Compound; Space group; Case; Theory; Remark; Result; measured
ZrTiC2; P4/mmm; neutral C vacancy (next to 4 Ti and 2 Zr), 32-atom cell, from the pure elements; GGA-PBE; -; formation energy 0.52 eV; -
Ta2GeTe; Imm2; -; PET-OMat-S (machine-learned potential); -; "shear modulus (Hill average) 65.67 GPa; Young's modulus (Hill average) 170.6 GPa; Poisson's ratio (Hill average) 0.299; longitudinal speed of sound in a polycrystal 4.399 km/s; transverse speed of sound in a polycrystal 2.356 km/s; elastic Debye temperature 289.9 K"; -
RhCo; R-3m; (11-20) surface, 3.9 Å film; GGA-PBEsol; -; surface energy 2.67 J/m2; -
IrPtGeSi; Pmc21; neutral Ir-on-Si antisite, 32-atom cell, from the pure elements; GGA-PBEsol; -; formation energy 3.89 eV; -
monoclinic GeSi2N4; Pm, monoclinic; Vac(N)^× defect (site 8 of 8), 28-atom supercell; r²SCAN; doubtful; "net spin moment of the cell 0.500 μB; largest spin moment on one atom 0.130 μB"; -
CdZn4Se5; R3m; Sb substituting for Se (site 3 of 5), 20% Sb; r²SCAN; doubtful; "net spin moment of the cell 0.306 μB; largest spin moment on one atom 0.124 μB"; -
monoclinic Bi2TeSe2; C2/m, monoclinic; 2D slab, 2-layer slab; PBE+D4; -; hole mass (harmonic mean over directions) 0.405 m_e; -
orthorhombic ZrO2; Pca21, orthorhombic; (100) surface plane, slab thickness = 10.5 Å; GGA-PBE; doubtful: it includes the strain energy of another functional's geometry; surface energy 1.13 J/m2; ZrO2 (amorphous): mean surface energy = 0.7 J/m² (surface enthalpy, derived from experimental data)
rhombohedral Cd5SSe2Te2; R3m, rhombohedral; (11-20) surface plane, slab thickness = 4.5 Å; PET-MAD-S 1.6 (machine-learned potential); -; surface energy 0.26 J/m2; -
KF; -; (001) thin film, thickness ≈ 14 Å, Rb substituted for the outermost K; HSE06@PBE; -; electron affinity 0.60 eV; -
β-Ge3N4; -; (0001) surface plane, slab thickness = 7.7 Å; PBE0@PBE; -; ionization energy 7.20 eV; -
CoFe; Cmmm; (100) surface, 7.0 Å film; GGA-PBEsol; doubtful; spin polarisation near the Fermi level -80.34 %; -
tetragonal Pb2MoWO8; I-4, tetragonal; -; GGA-PBEsol; -; bulk modulus 75 GPa; -
rhombohedral Al5P2As3; R3m, rhombohedral; (11-20) surface plane, slab thickness = 4.0 Å; HSE; -; ionization energy 6.31 eV; -
cubic Ba2ZnTeO6; Fm-3m, cubic; -; MACE-MPA-0 (machine-learned potential); -; bulk modulus 99 GPa; Ba2ZnTeO6 (12-layer polytype, R-3m): bulk modulus = 108 GPa (powder, synchrotron X-ray diffraction in a diamond anvil cell with neon)
calcite-type InBO3; R-3c; neutral H interstitial, 40-atom cell, from the pure elements; PBE+D3; doubtful: it includes the strain energy of another functional's geometry; formation energy 1.46 eV; -
2H-SiC; P63mc, hexagonal; (10-10) surface plane, 5.3 Å thick hydrogen-passivated film; GGA-PBEsol; -; "distance between the film's outermost nuclei other than H 3.514 Å; shortest distance between two atoms other than H 1.876 Å"; -
GaN; -; (110) film, about 10 Å thick, with Sc for the outermost Ga; GGA-PBEsol; -; "mean distance to the nearest neighbour 1.951 Å; height between the outermost atoms 8.206 Å; distance from a replaced site to the nearest atom of the rest of the film 1.981 Å"; -
monoclinic InGaO3; -; (100) surface plane, slab thickness = 19.0 Å; HSE06@PBE; -; electron affinity 4.55 eV; -
orthorhombic IrCuAl2; Cmme, orthorhombic; (110) surface plane, slab thickness = 4.3 Å; SevenNet-l3i5 (machine-learned potential); -; surface energy 1.37 J/m2; -
monoclinic LiBi7SbInTe14; Pm, monoclinic; -; PBE+D3(BJ); -; "density 7.548 g/cm³; mean distance to the nearest neighbour 3.027 Å; lattice constant a 7.516 Å; lattice constant b 4.364 Å; lattice constant c 23.43 Å; β of the conventional cell 90.04 °"; -
ZrMoSe4; Cm; sheet, 1 layer; PBE+D3(BJ); -; formation energy -0.73 eV/atom; -
In2SbBi; -; (11-20) thin film, ≈7-Å-thick layer, film plane {110} in the underlying cubic frame; rSCAN; -; electron affinity 4.24 eV; -
monoclinic Hg2In3GaSe8; C2, monoclinic; -; PET-OMat-S (machine-learned potential); -; formation energy -0.47 eV/atom; -